Within r²SCAN, Co₂RhNi₃Cd₆ (Immm) is found to have a ρ_calc of 9.678 g/cm³, an average distance from each atom to its closest neighbor of 2.693 angstrom, a lattice constant a of 4.430 angstrom, a unit cell dimension b of 6.239 angstrom, a lattice parameter c of 13.30 angstrom and an average Cd-site bond length (14 nearest neighbors) of 2.890 angstrom.
Within r²SCAN, Ba₄OSe₃ (R3̄m) is found to have a ρ_calc of 5.175 g/cm³, an average distance from each atom to its closest neighbor of 3.148 angstrom, a lattice constant a of 4.482 angstrom, a lattice parameter c of 44.40 angstrom and an average O-site bond length (6 nearest neighbors) of 2.949 angstrom.
Within r²SCAN, In₂Al₃P₃Sb₂ (R3m) is found to have a ρ_calc of 4.145 g/cm³, an average distance from each atom to its closest neighbor of 2.492 angstrom, a lattice constant a of 4.174 angstrom, a lattice parameter c of 51.55 angstrom and an average In-site bond length (4 nearest neighbors) of 2.649 angstrom.
LaAuInGe₂ (I4̄m2) was studied in r²SCAN, where its ρ_calc equals 8.847 g/cm³, its average distance from each atom to its closest neighbor equals 2.798 angstrom, its lattice constant a equals 4.265 angstrom, its lattice parameter c equals 12.30 angstrom and its average In-site bond length (4 nearest neighbors) equals 2.783 angstrom.
InB₄PSb₃As (P1) was studied in r²SCAN, where its ρ_calc equals 5.755 g/cm³, its average distance from each atom to its closest neighbor equals 2.167 angstrom, its lattice constant a equals 5.274 angstrom, its unit cell dimension b equals 6.375 angstrom, its lattice parameter c equals 6.466 angstrom and its average distance from Sb to its 3 nearest neighbors equals 2.318 angstrom.
Within r²SCAN, InGaBSb₃ (Cm) is found to have a ρ_calc of 5.816 g/cm³, an average distance from each atom to its closest neighbor of 2.450 angstrom, a lattice constant a of 14.02 angstrom, a unit cell dimension b of 4.174 angstrom, a lattice parameter c of 6.068 angstrom and a β angle of the conventional unit cell of 115.6 deg.
WCoGe (P6₃mc) was studied in GGA-PBEsol, where its ρ_calc equals 13.15 g/cm³, its average distance from each atom to its closest neighbor equals 2.429 angstrom, its lattice constant a equals 4.070 angstrom, its lattice parameter c equals 5.553 angstrom and its average W-site bond length (14 nearest neighbors) equals 2.747 angstrom.
Ir₂CuPtAl₄ (C222) was studied in r²SCAN, where its ρ_calc equals 11.35 g/cm³, its average distance from each atom to its closest neighbor equals 2.573 angstrom, its lattice constant a equals 5.149 angstrom, its unit cell dimension b equals 8.183 angstrom, its lattice parameter c equals 5.217 angstrom and its average distance from Cu to its 12 nearest neighbors equals 2.714 angstrom.
In experiments on Ca3SnO (Pm-3m), a = 4.834 Å (diffraction). antiperovskite Ca₃SnO was studied in r²SCAN, where its ρ_calc equals 3.766 g/cm³, its average distance from each atom to its closest neighbor equals 2.613 angstrom, its lattice constant a equals 4.826 angstrom and its average Sn-site bond length (12 nearest neighbors) equals 3.413 angstrom.
KHf₂N₃ (P3̄m1) was studied in r²SCAN, where its ρ_calc equals 8.799 g/cm³, its average distance from each atom to its closest neighbor equals 2.272 angstrom, its lattice constant a equals 3.250 angstrom, its lattice parameter c equals 9.039 angstrom and its average K-site bond length (6 nearest neighbors) equals 2.850 angstrom.
MoSbAs (C2/m) was studied in r²SCAN, where its ρ_calc equals 8.239 g/cm³, its average distance from each atom to its closest neighbor equals 2.690 angstrom, its lattice constant a equals 9.791 angstrom, its unit cell dimension b equals 3.438 angstrom, its lattice parameter c equals 7.962 angstrom and its β angle of the conventional unit cell equals 118.3 deg.
Within r²SCAN, AlNb₂Mo₃ (Cmmm) is found to have a ρ_calc of 8.537 g/cm³, an average distance from each atom to its closest neighbor of 2.734 angstrom, a lattice constant a of 4.418 angstrom, a unit cell dimension b of 13.40 angstrom, a lattice parameter c of 3.290 angstrom and an average Al-site bond length (8 nearest neighbors) of 2.770 angstrom.
Within r²SCAN, In3B2As5 (I-4m2) is found to have a ρ_calc of 5.622 g/cm³, an average distance from each atom to its closest neighbor of 2.396 angstrom, a lattice constant a of 3.868 angstrom, a lattice parameter c of 29.25 angstrom and an average In-site bond length (4 nearest neighbors) of 2.576 angstrom.
Measurements on BaHfN2 (P4/nmm) find a = 4.128, c = 8.382 Å (powder, diffraction). Within r²SCAN, BaHfN₂ (P4/nmm) is found to have a ρ_calc of 7.968 g/cm³, an average distance from each atom to its closest neighbor of 2.229 angstrom, a lattice constant a of 4.132 angstrom, a lattice parameter c of 8.393 angstrom and an average Hf-site bond length (5 nearest neighbors) of 2.145 angstrom.
Within r²SCAN, Ba₄PoTe₃ (Pm3̄m) is found to have a ρ_calc of 5.291 g/cm³, an average distance from each atom to its closest neighbor of 3.551 angstrom, a lattice constant a of 7.101 angstrom, an average distance from Po to its 6 nearest neighbors of 3.551 angstrom and an average distance from Te to its 6 nearest neighbors of 3.551 angstrom.
Within HSE, BaZrPb₂O₆ (P4mm) is found to have a ρ_calc of 8.159 g/cm³, an average distance from each atom to its closest neighbor of 2.211 angstrom, a lattice constant a of 4.206 angstrom, a lattice parameter c of 8.500 angstrom and a Zr-site bond distance averaged over the first neighbor shell of 2.009 angstrom.
Within r²SCAN, Na₄LiInO₄ (C2) is found to have a ρ_calc of 3.213 g/cm³, an average distance from each atom to its closest neighbor of 2.141 angstrom, a lattice constant a of 5.400 angstrom, a unit cell dimension b of 10.55 angstrom, a lattice parameter c of 5.237 angstrom and a β angle of the conventional unit cell of 105.9 deg.
Mg7Ga (Fm-3m) was studied in r²SCAN, where its ρ_calc equals 2.310 g/cm³, its average distance from each atom to its closest neighbor equals 3.124 angstrom, its lattice constant a equals 8.836 angstrom and its average Ga-site bond length (12 nearest neighbors) equals 3.124 angstrom.
Ag₂SbTe (P6̄m2) was studied in r²SCAN, where its ρ_calc equals 7.876 g/cm³, its average distance from each atom to its closest neighbor equals 2.878 angstrom, its lattice constant a equals 4.432 angstrom, its lattice parameter c equals 5.766 angstrom and its average Ag-site bond length (8 nearest neighbors) equals 2.923 angstrom.
Y₅LuN₆ (C2/m) was studied in r²SCAN, where its ρ_calc equals 6.744 g/cm³, its average distance from each atom to its closest neighbor equals 2.419 angstrom, its lattice constant a equals 5.965 angstrom, its unit cell dimension b equals 10.33 angstrom, its lattice parameter c equals 5.964 angstrom and its β angle of the conventional unit cell equals 109.5 deg.
Within r²SCAN, Ni₃IrCo₄ (C222) is found to have a ρ_calc of 11.14 g/cm³, an average distance from each atom to its closest neighbor of 2.488 angstrom, a lattice constant a of 5.099 angstrom, a unit cell dimension b of 6.930 angstrom, a lattice parameter c of 5.097 angstrom and an average distance from Ir to its 12 nearest neighbors of 2.529 angstrom.
Zr₂Ag₂GaAl (P6̄m2) was studied in r²SCAN, where its ρ_calc equals 7.418 g/cm³, its average distance from each atom to its closest neighbor equals 2.754 angstrom, its lattice constant a equals 4.522 angstrom, its lattice parameter c equals 6.255 angstrom and its average Ag-site bond length (11 nearest neighbors) equals 2.941 angstrom.
Within HSE, potassium auride (KAu) (Fm3̄m) is found to have a ρ_calc of 4.883 g/cm³, an average distance from each atom to its closest neighbor of 3.424 angstrom, a lattice constant a of 6.848 angstrom and an average K-site bond length (6 nearest neighbors) of 3.424 angstrom.
Within r2SCAN+rVV10, WPt₂S₂Se₄ (P3m1) is found to have a ρ_calc of 8.465 g/cm³, an average distance from each atom to its closest neighbor of 2.469 angstrom, a lattice constant a of 3.559 angstrom, a lattice parameter c of 17.06 angstrom and an average W-site bond length (6 nearest neighbors) of 2.523 angstrom.